First-principles data

formula & space group & system & theory & result & experiment \\
\hline
K2CaC2O6 & R-3m & +1.5% biaxial strain in the (0001) plane & DFT (r2SCAN) & a 5.477 Å; lattice parameter c 17.64 Å; calculated density 2.590 g/cm3; average distance from each atom to its closest neighbor 1.672 Å; shortest K nearest-neighbour distance 2.853 Å; maximum first-shell K–neighbour separation r_max 2.996 Å & unstrained K2CaC2O6 (R-3m): a = 5.38, c = 18.12 Å (X-ray diffraction); unstrained K2CaC2O6 (bütschliite, R-3m): density 2.61 g/cm³ (X-ray density) \\
monoclinic Ba3CdF8 & Pm & ε_[100] = +2.4%, uniaxial & DFT (PBEsol) & a 6.772 Å; b 3.965 Å; lattice parameter c 7.464 Å; calculated density 5.619 g/cm3; average distance from each atom to its closest neighbor 2.431 Å; shortest Ba nearest-neighbour distance 2.490 Å & - \\
monoclinic ordered In0.4Al0.6P0.2As0.8 & Cm & - & DFT (r2SCAN) & a 21.32 Å; b 4.103 Å; lattice parameter c 5.801 Å; calculated density 4.360 g/cm3; average distance from each atom to its closest neighbor 2.455 Å; lattice parameter β (conventional cell) 105.7 deg & - \\
rhombohedral YFe3 & R-3m & (0001) biaxial strain, ε = -0.8% & DFT (PBE) & a 5.049 Å; lattice parameter c 24.38 Å; calculated density 7.119 g/cm3; average distance from each atom to its closest neighbor 2.572 Å; shortest Fe nearest-neighbour distance 2.445 Å; maximum first-shell Fe–neighbour separation r_max 2.540 Å & unstrained YFe3 (PuNi3 type, R-3m): a = 5.133, c = 24.6 Å \\
tetragonal La2RuAlO6 & P4/mmm & at 8 GPa & DFT (LDA) & a 5.367 Å; lattice parameter c 3.741 Å; calculated density 7.733 g/cm3; average distance from each atom to its closest neighbor 2.007 Å; shortest O nearest-neighbour distance 1.826 Å; maximum first-shell O–neighbour separation r_max 1.969 Å & - \\
orthorhombic FeCo5Pt6 & Cmmm & (001) biaxial strain, ε = -1.5% & DFT (PBE) & a 5.318 Å; b 22.07 Å; lattice parameter c 2.722 Å; calculated density 15.81 g/cm3; average distance from each atom to its closest neighbor 2.642 Å; shortest Pt nearest-neighbour distance 2.635 Å & - \\
hexagonal GdEu2Ni7B2 & P63/mmc & - & PBE+U & a 5.151 Å; lattice parameter c 14.63 Å & - \\
calcite-type FeBO3 & R-3c & ISPIN = 1 & DFT (r2SCAN) & a 4.491 Å; lattice parameter c 13.58 Å; calculated density 4.817 g/cm3; average distance from each atom to its closest neighbor 1.488 Å & FeBO3 (calcite type, R-3c): a = 4.628, c = 14.488 Å (298 K, X-ray powder diffraction); FeBO3 (trigonal, R-3c): density 4.28 g/cm³ (298 K, X-ray density) \\
rhombohedral ordered ZnSe0.5Te0.5 & R-3m & - & DFT (PBEsol) & a 3.827 Å; lattice parameter c 19.38 Å; calculated density 6.837 g/cm3; average distance from each atom to its closest neighbor 2.698 Å & - \\
monoclinic ordered W0.5Mo0.5N & Cm & - & DFT (LDA) & a 9.807 Å; b 5.664 Å; lattice parameter c 5.643 Å; calculated density 13.04 g/cm3; average distance from each atom to its closest neighbor 2.136 Å; lattice parameter β (conventional cell) 90.09 deg & - \\
Ruddlesden-Popper Sr2TiO4 & - & - & DFT (PBEsol) & a 3.876 Å; lattice parameter c 12.52 Å; calculated density 5.069 g/cm3; average distance from each atom to its closest neighbor 2.100 Å & a = 3.88, c = 12.6 Å (K2NiF4 type, X-ray diffraction), density 4.7 g/cm³ \\
β-CuCl & - & - & DFT (PBEsol) & a 3.720 Å; lattice parameter c 6.193 Å; calculated density 4.431 g/cm3; average distance from each atom to its closest neighbor 2.275 Å; minimum distance from Cu to any other atom 2.275 Å & a = 3.91, c = 6.42 Å (wurtzite, 298 K); CuCl (phase not stated): density 4.14 g/cm³ (cubic crystals) \\
theta-Al2O3 & C2/m & ε_[010] = -0.5%, uniaxial & DFT (PBE) & a 11.96 Å; b 2.926 Å; lattice parameter c 5.670 Å; calculated density 3.517 g/cm3; average distance from each atom to its closest neighbor 1.801 Å; shortest Al nearest-neighbour distance 1.768 Å & Al2O3 (C2/m): a = 11.854, b = 2.904, c = 5.622 Å (neutron powder diffraction, on the paper's own axes); unstrained Al2O3 (θ, monoclinic, C2/m): density 3.56 g/cm³ \\
monoclinic ordered Hf0.5Ti0.5Si0.75Ge0.25 & Pm & - & DFT (PBE) & a 5.168 Å; b 3.744 Å; lattice parameter c 6.791 Å; calculated density 7.705 g/cm3; average distance from each atom to its closest neighbor 2.566 Å; lattice parameter β (conventional cell) 90.89 deg & - \\
rhombohedral Zn5Sn & R32 & at 10 GPa & DFT (PBE) & a 4.564 Å; lattice parameter c 16.00 Å; calculated density 7.693 g/cm3; average distance from each atom to its closest neighbor 2.600 Å; shortest Sn nearest-neighbour distance 2.692 Å; maximum first-shell Sn–neighbour separation r_max 2.692 Å & - \\
monoclinic HfVSe4 & Pc & (001) biaxial strain, ε = +0.75% & DFT (PBEsol) & a 6.310 Å; b 6.299 Å; lattice parameter c 6.558 Å; calculated density 6.976 g/cm3; average distance from each atom to its closest neighbor 2.452 Å; shortest Se nearest-neighbour distance 2.370 Å & - \\